{"compound": "Bi₃Mo₃Ba", "space_group": "P6₃/m, hexagonal", "method": "r2SCAN meta-GGA", "ρ_calc [g/cm^3]": 8.94, "formation energy with respect to competing phases [meV/atom]": 143, "cohesion energy [eV atom⁻¹]": 3.88, "total density of states (TDOS) at EF [per eV per atom]": 0.66}
{"compound": "SbAsF₈", "space_group": "P1, triclinic", "method": "r²SCAN+D3", "V/N [Å3/atom]": 14.0, "experimental value": "SbAsF8 (P21/m): volume = 15.48 Å³/atom (diffraction)"}
{"compound": "NiBaO₂", "space_group": "Pmmm, orthorhombic", "method": "r²SCAN+U", "ρ_calc [g/cm^3]": 6.15, "formation energy with respect to competing phases [meV/atom]": 176}
{"compound": "RbInTeSe", "space_group": "Imm2", "method": "r²SCAN+rVV10", "magnetic moment per atom [μB/atom]": 0.00}
{"compound": "NbTaCr₂O₈", "space_group": "Imm2, orthorhombic", "method": "GGA-PBEsol", "E_f [eV atom⁻¹]": -2.46}
{"compound": "NiMnLiSi", "space_group": "F-43m, cubic", "system": "transition: Curie", "method": "PBE linear response, mean field", "Curie temperature TC in the mean-field approximation (linear-response method) [K]": 1255}
{"compound": "Ga₃Ta₅C", "space_group": "P6₃/mcm, hexagonal", "method": "GGA-PBE", "magnetic moment per atom [μB/atom]": 0.00}
{"compound": "ordered FrI₀.₂₅Br₀.₇₅", "space_group": "Im-3m, cubic", "method": "r²SCAN+rVV10", "V/N [Å3/atom]": 43.2}